At the HSE06+D3 level, Al2Ga2In2SeTe5 (Cm, #8) shows a lattice constant a of 18.00 angstrom, a cell length b of 4.106 angstrom, a cell length c of 10.73 angstrom, a ρ_calc of 4.931 g/cm3, an average distance from each atom to its closest neighbor of 2.613 angstrom and an interaxial angle β in the conventional cell of 104.6 °. According to HSE06, hanawaltite (Cl2Hg7O3) has a lattice constant a of 6.549 angstrom, a cell length b of 11.79 angstrom, a cell length c of 14.73 angstrom, a ρ_calc of 8.896 g/cm3, an average distance from each atom to its closest neighbor of 2.231 angstrom and a shortest O–neighbor distance in the first coordination shell of 2.025 angstrom. In the lab, Cl2Hg7O3 (Pbcm) shows a = 6.46, b = 11.777, c = 13.891 Å (diffraction, on the paper's own axes). According to HSE06, O2SeYb2 (P-3m1, #164) (at 3 GPa) has a lattice constant a of 3.705 angstrom, a cell length c of 6.621 angstrom, a ρ_calc of 9.641 g/cm3, an average distance from each atom to its closest neighbor of 2.343 angstrom and a Se-site bond length averaged over the 6 nearest neighbours of 2.883 angstrom. Measurements on O2SeYb2 (P-3m1) at ambient pressure find a = 3.754 Å (single crystal, 100 K, single-crystal X-ray diffraction). At the r2SCAN level, Mg3IrO6 (R-3) (-1% biaxial strain in the (0001) plane) shows a lattice constant a of 8.492 angstrom, a cell length c of 10.24 angstrom, a ρ_calc of 5.625 g/cm3, an average distance from each atom to its closest neighbor of 1.952 angstrom, a shortest Mg–neighbor distance in the first coordination shell of 1.998 angstrom and a longest Mg bond length in the first coordination shell of 2.187 angstrom. At the r2SCAN level, BeAg2SnS4 (I-42m) shows a lattice constant a of 5.252 angstrom, a cell length c of 12.25 angstrom, a ρ_calc of 4.637 g/cm3 and an average distance from each atom to its closest neighbor of 2.277 angstrom. According to r2SCAN, ZrPdSi (zirconium palladium silicide) (Pnma, #62) has a lattice constant a of 6.636 angstrom, a cell length b of 3.900 angstrom, a cell length c of 7.612 angstrom, a ρ_calc of 7.612 g/cm3, an average distance from each atom to its closest neighbor of 2.577 angstrom and a shortest Zr–neighbor distance in the first coordination shell of 2.761 angstrom. In the lab, ZrPdSi (Pnma) shows a = 6.59, b = 3.89, c = 7.57 Å (quoted from experiment, on the paper's own axes). At the r2SCAN level, Na5NpO6 (sodium neptunium oxide) (C2/m, #12) shows a lattice constant a of 5.783 angstrom, a cell length b of 9.940 angstrom, a cell length c of 5.712 angstrom, a ρ_calc of 4.832 g/cm3, an average distance from each atom to its closest neighbor of 2.163 angstrom and an interaxial angle β in the conventional cell of 110.3 °. Experimentally, it has a = 5.829, b = 9.996, c = 5.758 Å (298 K, powder X-ray diffraction, on the paper's own axes). According to HSE06, antiperovskite HLi3Se (-0.5% biaxial strain in the (111) plane) has a lattice constant a of 3.906 angstrom, a ρ_calc of 2.809 g/cm3, an average distance from each atom to its closest neighbor of 2.114 angstrom, a shortest H–neighbor distance in the first coordination shell of 1.953 angstrom, a longest H bond length in the first coordination shell of 1.953 angstrom and an out-of-plane strain normal to (111) of 0.056 %. As measured, unstrained HLi3Se (cubic antiperovskite, Pm-3m) has a = 3.974 Å (300 K, powder XRD). According to r2SCAN, Hf5Ga2C3 (R-3m) (-0.8% biaxial strain in the (10-10) plane) has a lattice constant a of 3.285 angstrom, a cell length c of 49.23 angstrom, a ρ_calc of 11.63 g/cm3, an average distance from each atom to its closest neighbor of 2.378 angstrom, a shortest Hf–neighbor distance in the first coordination shell of 2.218 angstrom and a longest Hf bond length in the first coordination shell of 2.348 angstrom. At the r2SCAN level, the Co-Pt-Ni-Al compound CoPtNi3Al5 (P4mm, #99) (P4mm order with 9% unlike pairs) shows a lattice constant a of 2.896 angstrom, a cell length c of 14.55 angstrom, a ρ_calc of 7.690 g/cm3 and an average distance from each atom to its closest neighbor of 2.490 angstrom. At the HSE06 level, BaO8P2Se (C2/m, #12) (-1.5% biaxial strain in the (001) plane) shows a lattice constant a of 8.041 angstrom, a cell length b of 5.149 angstrom, a cell length c of 7.976 angstrom, a ρ_calc of 4.102 g/cm3, an average distance from each atom to its closest neighbor of 1.665 angstrom and a shortest P–neighbor distance in the first coordination shell of 1.506 angstrom. At the HSE06+D3 level, C18H12F4 (P-1) (-2% uniaxial strain along [010]) shows a lattice constant a of 6.748 angstrom, a cell length b of 7.148 angstrom, a cell length c of 7.691 angstrom, a ρ_calc of 1.467 g/cm3, an average distance from each atom to its closest neighbor of 1.165 angstrom and a shortest C–neighbor distance in the first coordination shell of 1.080 angstrom. Measurements on C18H12F4 (P-1) find a = 6.752, b = 7.414, c = 7.515 Å (single crystal, 183 K, single-crystal X-ray diffraction, on the paper's own axes). According to rev-vdW-DF2, WMo2O8 (tungsten molybdenum oxide) (P-3m1, #164) has a lattice constant a of 5.681 angstrom, a cell length c of 6.127 angstrom, a ρ_calc of 4.885 g/cm3, an average distance from each atom to its closest neighbor of 1.799 angstrom, a shortest W–neighbor distance in the first coordination shell of 1.942 angstrom and a longest W bond length in the first coordination shell of 1.942 angstrom. At the r2SCAN level, ZnGa2SnN4 (zinc gallium tin nitride) (Pm, #6) shows a lattice constant a of 5.356 angstrom, a cell length b of 3.287 angstrom, a cell length c of 5.668 angstrom, a ρ_calc of 6.316 g/cm3, an average distance from each atom to its closest neighbor of 1.964 angstrom and an interaxial angle β in the conventional cell of 90.02 °. According to PBEsol, double perovskite Ba2NiO6W has a lattice constant a of 8.009 angstrom, a ρ_calc of 7.928 g/cm3 and an average distance from each atom to its closest neighbor of 2.127 angstrom. Experimentally, it has a = 8.067 Å (powder XRD). According to r2SCAN, Cd2Mg2S2SeTe (P4/mmm, #123) has a lattice constant a of 5.617 angstrom, a cell length c of 5.612 angstrom, a ρ_calc of 5.104 g/cm3 and an average distance from each atom to its closest neighbor of 2.806 angstrom. At the HSE06 level, Hf2FePtSb2 (hafnium iron platinum antimonide) (I-42d, #122) (+2.4% biaxial strain in the (001) plane) shows a lattice constant a of 6.350 angstrom, a cell length c of 12.07 angstrom, a ρ_calc of 11.62 g/cm3, an average distance from each atom to its closest neighbor of 2.662 angstrom, a shortest Hf–neighbor distance in the first coordination shell of 2.658 angstrom and a longest Hf bond length in the first coordination shell of 3.380 angstrom. At the PBEsol level, the Ta-Mn-Co compound Ta5Mn4Co (P4/mmm, #123) shows a lattice constant a of 3.027 angstrom, a cell length c of 15.15 angstrom, a ρ_calc of 14.15 g/cm3 and an average distance from each atom to its closest neighbor of 2.616 angstrom. At the r2SCAN level, IrGe (iridium germanide) (Pnma, #62) (at 9 GPa) shows a lattice constant a of 5.568 angstrom, a cell length b of 3.434 angstrom, a cell length c of 6.259 angstrom, a ρ_calc of 14.70 g/cm3, an average distance from each atom to its closest neighbor of 2.464 angstrom and a shortest Ge–neighbor distance in the first coordination shell of 2.464 angstrom. When IrGe (Pnma) is measured, a = 5.611, b = 3.49, c = 6.281 Å (diffraction, on the paper's own axes). At the r2SCAN level, VCr7 (I4/mmm) (at 2 GPa) shows a lattice constant a of 4.011 angstrom, a cell length c of 11.37 angstrom, a ρ_calc of 7.531 g/cm3, an average distance from each atom to its closest neighbor of 2.452 angstrom, a shortest V–neighbor distance in the first coordination shell of 2.467 angstrom and a longest V bond length in the first coordination shell of 2.467 angstrom. According to PBEsol, NpCo2Ge2 (neptunium cobalt germanide) (I4/mmm, #139) has a lattice constant a of 3.892 angstrom, a cell length c of 10.04 angstrom, a ρ_calc of 10.93 g/cm3 and an average distance from each atom to its closest neighbor of 2.450 angstrom. Measurements on it find c = 9.556 Å (ThCr2Si2 type). At the r2SCAN+rVV10 level, GaSbSe (Cm, #8) shows a lattice constant a of 15.57 angstrom, a cell length b of 3.906 angstrom, a cell length c of 6.315 angstrom, a ρ_calc of 5.096 g/cm3, an average distance from each atom to its closest neighbor of 2.514 angstrom and an interaxial angle β in the conventional cell of 113.4 °. According to PBEsol, FeGaO3 (P63/mmc) (spins parallel) has a lattice constant a of 3.190 angstrom, a cell length c of 11.87 angstrom, a ρ_calc of 5.509 g/cm3 and an average distance from each atom to its closest neighbor of 1.950 angstrom. As measured, FeGaO3 (phase not stated) has a density of 5.53 g/cm³ (Ga(2-x)Fe(x)O3 with x about 1, orthorhombic). At the HSE06 level, Li3NbO4 (I-43m) shows a lattice constant a of 8.389 angstrom, a ρ_calc of 3.999 g/cm3 and an average distance from each atom to its closest neighbor of 1.971 angstrom. Experiment gives it a = 8.43 Å (body-centred cubic). At the r2SCAN level, Mg2Pt4B (magnesium platinum boride) (Cmmm, #65) (at 9 GPa) shows a lattice constant a of 4.115 angstrom, a cell length b of 11.71 angstrom, a cell length c of 4.138 angstrom, a ρ_calc of 13.99 g/cm3, an average distance from each atom to its closest neighbor of 2.268 angstrom and a shortest B–neighbor distance in the first coordination shell of 2.057 angstrom. At the PBEsol level, the Cr-Au compound CrAu2 (I4/mmm, #139) (-1.2% uniaxial strain along [001]) shows a lattice constant a of 3.410 angstrom, a cell length c of 8.336 angstrom, a ρ_calc of 15.28 g/cm3, an average distance from each atom to its closest neighbor of 2.751 angstrom, a shortest Au–neighbor distance in the first coordination shell of 2.739 angstrom and a longest Au bond length in the first coordination shell of 2.803 angstrom. At the PBEsol level, the Pt-Au compound PtAu (R-3m, #166) shows a lattice constant a of 2.808 angstrom, a cell length c of 13.99 angstrom, a ρ_calc of 20.45 g/cm3 and an average distance from each atom to its closest neighbor of 2.808 angstrom. According to r2SCAN, AsGaIn4Sb4 (R3m, #160) (+0.5% uniaxial strain along [0001]) has a lattice constant a of 4.520 angstrom, a cell length c of 55.74 angstrom, a ρ_calc of 5.511 g/cm3, an average distance from each atom to its closest neighbor of 2.748 angstrom, a shortest In–neighbor distance in the first coordination shell of 2.655 angstrom and a longest In bond length in the first coordination shell of 2.836 angstrom. According to r2SCAN, the Cr-Pt-Cd compound CrPt2Cd (P4/mmm, #123) (+1.2% uniaxial strain along [110]) has a lattice constant a of 2.860 angstrom, a cell length c of 7.699 angstrom, a ρ_calc of 14.62 g/cm3, an average distance from each atom to its closest neighbor of 2.718 angstrom, a shortest Pt–neighbor distance in the first coordination shell of 2.670 angstrom and a longest Pt bond length in the first coordination shell of 2.918 angstrom. According to r2SCAN, CoNiCu (P4/nmm) has a lattice constant a of 2.496 angstrom, a cell length c of 10.49 angstrom, a ρ_calc of 9.212 g/cm3, an average distance from each atom to its closest neighbor of 2.463 angstrom and a minimum distance from Ni to any other atom of 2.446 angstrom. According to PBEsol, the Fe-Pd-Ni compound Fe2Pd3Ni (C2/m, #12) has a lattice constant a of 8.245 angstrom, a cell length b of 3.776 angstrom, a cell length c of 5.266 angstrom, a ρ_calc of 10.35 g/cm3, an average distance from each atom to its closest neighbor of 2.610 angstrom and an interaxial angle β in the conventional cell of 106.7 °. At the r2SCAN level, cubic MgO4Ti2 (-1.2% uniaxial strain along [111]) shows a lattice constant a of 8.451 angstrom, a ρ_calc of 4.051 g/cm3, an average distance from each atom to its closest neighbor of 1.975 angstrom, a shortest Ti–neighbor distance in the first coordination shell of 2.047 angstrom, a longest Ti bond length in the first coordination shell of 2.049 angstrom and a mean ε_trans of 0.405 %. Measurements on unstrained MgO4Ti2 (spinel, Fd-3m) find a = 8.474 Å (normal spinel) and a density of 4.05 g/cm³ (pycnometry).